{"compound": "β-HgS", "method": "Stillinger-Weber (force field)", "volume [A^3/atom]": 25.1, "expt.": "volume 25.05 Å³/atom (diffraction)"}
{"compound": "AgLaSTe", "space_group": "P2_1/c", "method": "MACE-MPA-0 (machine-learned potential)", "GH [GPa]": 22.70, "VRH Young's modulus [GPa]": 59.71, "polycrystalline Poisson's ratio ν (Hill average)": 0.315, "aggregate compressional wave velocity VP [km/s]": 3.582, "transverse elastic wave velocity in the polycrystal [km/s]": 1.861, "Debye temperature (elastic) [K]": 210.0}
{"compound": "B5GaN5P", "space_group": "P3m1", "method": "LAK", "computed bandgap [eV]": 0.00}
{"compound": "ordered SrHf0.5Ti0.5O3", "space_group": "P4/mmm", "system": "at 6 GPa", "method": "DFT-r2SCAN", "unit-cell parameter a [angstrom]": 3.986, "unit-cell parameter c [angstrom]": 7.910, "density [g/cm^3]": 6.575, "average nearest-neighbor distance [angstrom]": 2.117, "minimum first-shell coordination distance d_min of Hf [angstrom]": 1.993, "d_max from Hf to its first coordination shell [angstrom]": 2.051}
{"compound": "NaSe2Yb", "space_group": "R-3m", "method": "DFT-PBE", "electron band mass [m₀]": 0.50}
{"compound": "ordered Sn0.25Ge0.75", "space_group": "P6_3mc", "method": "GFN1-xTB (tight binding)", "volume [A^3/atom]": 26.1}
{"compound": "α-B2Mo", "method": "PET-MAD-S 1.6 (machine-learned potential)", "E_f [eV atom⁻¹]": -0.28, "expt.": "formation enthalpy -96.2 kJ/mol (hexagonal, 298 K)"}
{"compound": "ordered In0.5GaAl0.5O3", "space_group": "Cm", "system": "under biaxial strain of +1.5% in the (100) plane, other dimensions fixed", "method": "PBE0@PBE", "computed Eg^dir [eV]": 4.312}
{"compound": "AgInFe4O8", "space_group": "F-43m", "method": "MACE-MPA-0 (machine-learned potential)", "remark": "not the ground state", "volume [A^3/atom]": 12.3}
{"compound": "ordered Ga0.8Al0.2P0.2As0.8", "space_group": "Cm", "system": "+0.75% isotropic strain within the (001) plane", "method": "PET-OMat-S+D3(BJ) (machine-learned potential)", "total energy per atom referenced to zero strain [meV atom⁻¹]": 1.075, "mean in-plane stress σ∥ (positive = tensile) [GPa]": 0.981}
{"compound": "CoFeMn2", "space_group": "Pmm2", "method": "DFT-r2SCAN", "remark": "doubtful", "electronic DOS in a window of about ±0.2 eV centered on the Fermi energy [states/eV per atom]": 1.088, "mean Fermi speed [10⁵ m/s]": 2.832}
{"compound": "Fe2RuPt", "space_group": "P4/mmm", "system": "at 2 GPa", "method": "vdW-DF-cx", "electronic DOS in a window of about ±0.2 eV centered on the Fermi energy [states/eV per atom]": 1.461, "electron spin polarization in an energy window around EF [%]": -32.07, "largest single-site spin moment (m_max) [μB]": 2.446}
{"compound": "rutile O2Sn", "system": "under biaxial strain of +2% in the (001) plane, other dimensions fixed", "method": "DFT-PBE", "total energy per atom referenced to zero strain [meV atom⁻¹]": 9.478, "mean in-plane stress σ∥ (positive = tensile) [GPa]": 6.089}
{"compound": "MoN2Ti", "space_group": "P6_3/mmc", "system": "at 4 GPa", "method": "DFT-PBEsol", "unit-cell parameter a [angstrom]": 2.820, "unit-cell parameter c [angstrom]": 11.05, "density [g/cm^3]": 7.496, "average nearest-neighbor distance [angstrom]": 2.127}
{"compound": "realgar (AsS)", "space_group": "P2_1/c", "method": "DFT (LDA)", "computed Eg^dir [eV]": 1.647}
{"compound": "CsVW2O9", "space_group": "Cccm", "method": "PBE+U", "net magnetization [Bohr magnetons per atom]": 0.00}
{"compound": "NbWCo4", "space_group": "F-43m", "system": "-2.25% uniaxial strain along [110], other dimensions held", "method": "DFT-PBEsol", "remark": "doubtful", "total energy per atom referenced to zero strain [meV atom⁻¹]": 9.641}
{"compound": "ordered Si1.5Ge0.5C", "space_group": "P3m1", "method": "rev-vdW-DF2", "volume [A^3/atom]": 13.9}
{"compound": "AgCl2Cu", "space_group": "P3m1", "system": "-2.4% isotropic strain within the (0001) plane", "method": "PET-OMat-S (machine-learned potential)", "remark": "without LO-TO splitting", "ω_max(Γ) [cm⁻¹]": 256}
{"compound": "NbMoN2", "space_group": "P-3m1", "system": "+2% biaxial strain in the (11-20) plane", "method": "DFT-PBEsol", "strain component in the direction normal to (11-20) [%]": -1.503}
{"compound": "B2 ScRu", "space_group": "Pm-3m", "system": "+1.5% biaxial strain in the (001) plane", "method": "CHGNet 0.3.0 (machine-learned potential)", "remark": "without LO-TO splitting", "ω_max(Γ) [cm⁻¹]": 106}
{"compound": "AlGaInN3", "space_group": "Imm2", "method": "revTPSS", "volume [A^3/atom]": 10.3}
{"compound": "stannite CuGaSe4Zn2", "method": "PET-OMat-S (machine-learned potential)", "volume [A^3/atom]": 23.1}
{"compound": "cubic O3SrTi", "space_group": "Pm-3m", "method": "B3LYP", "computed bandgap [eV]": 3.70, "expt.": "band gap 3.2 eV (cubic perovskite)"}